Simulation summary

When RbCsMgCl4 (I4mm, no. 107) is calculated with HSE06 (remark: doubtful: it includes the strain energy of another functional's geometry), the formation enthalpy is -2.09 eV per atom.
When Mg2Cd2Zn2Te5Se (C2, no. 5) is calculated with PET-MAD-S 1.6 (machine-learned potential), the aggregate shear-wave velocity V_S is 1.851 km s⁻¹ and the elastic Debye temperature θ_D is 196.2 K.
When Cs2Ag2TiS4 (C222, no. 21) is calculated with r²SCAN, the mean electronic dielectric constant ε_∞ is 4.511 and the mean long-wavelength refractive index is 2.124.
We ran HSE06 on Na2GeN2 (I4/mmm) (+1.5% biaxial strain in the (100) plane) and found that its calculated E_g is 1.39 eV.
When Ti4C5 (I4/m) is calculated with AM05 (remark: doubtful: it includes the strain energy of another functional's geometry), the formation enthalpy is 0.01 eV per atom.
When α-arsenic telluride (C2/m, no. 12) ((001)-plane biaxial strain: -1%) is calculated with r2SCAN+D4+SOC, the volume per atom is 29.2 Å³/atom. Experimentally, unstrained As2Te3 (C2/m) has a volume of 28.47 Å³/atom (diffraction).
When L12 MnNi3 (Pm-3m) (+1% uniaxial strain along [001]) is calculated with r²SCAN, the density is 8.563 g/cc, the mean nearest-neighbour distance is 2.500 angstrom, the shortest bond length from Ni to its first coordination sphere is 2.500 angstrom, the longest center-to-vertex distance in the Ni coordination polyhedron is 2.517 angstrom and the strain averaged over the two transverse directions is -0.346 %.
When NbNi2 (P6/mmm, no. 191) is calculated with AM05, the density of states within about 0.2 eV of the Fermi energy is 1.403 states/eV per atom and the Fermi velocity averaged over the Fermi surface is 3.110 10⁵ m/s.
When Hg2AlBiO6 (R3) (on the lattice of Cd2AlBiO6) is calculated with r²SCAN, the calculated minimum direct band gap is 0.528 eV.
When SnGe2Si5 (Pmm2) (-3.6% biaxial strain in the (100) plane, other dimensions held) is calculated with PBEsol, the softest optical mode frequency at q = 0 (negative if unstable) is 56.46 cm^-1.
We ran HSE06 on BeCd6SeTe6 (R3m, no. 160) and found that its formation enthalpy is -0.53 eV per atom.
When TiRh2Zn (Pmmm, no. 47) is calculated with PBEsol, the softest optical mode frequency at q = 0 (negative if unstable) is 142.3 cm^-1, the ρ_ph(300 K) in the ab plane is 13.92 μΩ-cm, the phonon contribution to the c-axis resistivity at 300 K is 95.98 μΩ-cm, the λ is 0.093 and the electronic mean free path ℓ at 300 K is 23.73 nm.